BaCaZr$_2$O$_6$ [Pmm2]
functional: DFT-PBEsol
D$_{calc}$: 5.256 g/cm3
mean NN distance: 2.161 angstrom
lattice constant a: 4.140 angstrom
b lattice parameter: 8.259 angstrom
lattice constant c: 4.212 angstrom
average distance from the Ca site to its 4 nearest neighbors: 2.397 angstrom

NiPt$_5$GeSi$_5$ [Pm]
functional: MACE-MPA-0 (machine-learned potential)
atomic volume: 14 A^3/atom

Sn$_2$SSe [Pmn2$_1$], at p = 6 GPa
functional: DFT (LDA)
remark: without LO-TO splitting
highest optical phonon frequency at Γ: 258 1/cm

rocksalt SiC
functional: PBEsol+D3
D(E) averaged from about 0.2 eV below to about 0.2 eV above E$_F$: 0.138 states/eV per atom

Cu3Au-type ScPt$_3$
functional: DFT-r2SCAN
D(E) averaged from about 0.4 eV below to about 0.4 eV above E$_F$: 0.590 states/eV per atom

ZrHfO$_4$ [P2/c]
functional: PBEsol+U
calculated smallest valence-to-conduction band gap at the same k-point: 4.168 eV

Ag$_3$CuSn$_2$ [Immm]
functional: DFT-PBE
calculated VBM–CBM gap: 0.0 eV

baddeleyite (ZrO$_2$)
functional: DFT-PBEsol
atomic volume: 12 A^3/atom
experiment: volume = 11.88 Å³/atom (diffraction)

TiTaC$_2$ [P2/m], +0.75% [001] uniaxial strain
functional: DFT-PBEsol
D(E) averaged from about 0.4 eV below to about 0.4 eV above E$_F$: 0.286 states/eV per atom
energy relative to the unstrained structure: 0.871 meV atom⁻¹
σ$_{uniaxial}$ (tensile > 0): 3.660 GPa

alpha-PbO [P4/nmm]
functional: PBE+D3(BJ)
electron effective mass: 0.32 m₀

Sr$_2$RuBiO$_6$ [Fm$\bar{3}$m]
functional: DFT (LDA)
remark: not the ground state
largest single-site spin moment (m$_{max}$): 1.817 μB

Zn$_4$S$_3$Te [Cm], under biaxial strain of -3% in the (001) plane, other dimensions fixed
functional: DFT-PBEsol
remark: doubtful
m$_h$* (harmonic average over directions): 0.334 m₀